crystal & space group & case & functional & bulk modulus [GPa] & observed \\
\hline
tetragonal Pd2CaSi2 & I4/mmm & - & PET-OMAD-S (machine-learned potential) & 109 & - \\
gamma-copper(I) iodide & F-43m & - & GFN1-xTB (tight binding) & 53 & bulk modulus 35.5 GPa \\
tetragonal InGa2As2Sb & I-4m2 & - & MACE-MPA-0 (machine-learned potential) & 51 & - \\
rhombohedral CuBe & R-3m & - & PBEsol & 155 & - \\
zinc-blende aluminum phosphide & F-43m & -2% biaxial strain in the (001) plane & PBEsol & 94 & unstrained AlP (F-43m): bulk modulus 95 GPa \\
dolomite MgCaC2O6 & R-3 & - & PBEsol & 97 & bulk modulus 94.1 GPa (dolomite, single crystal, high-pressure single-crystal X-ray diffraction) \\
B2NP & P3m1 & - & PBEsol & 222 & - \\
trigonal Zn2CdS3 & P3m1 & - & PBEsol & 71 & - \\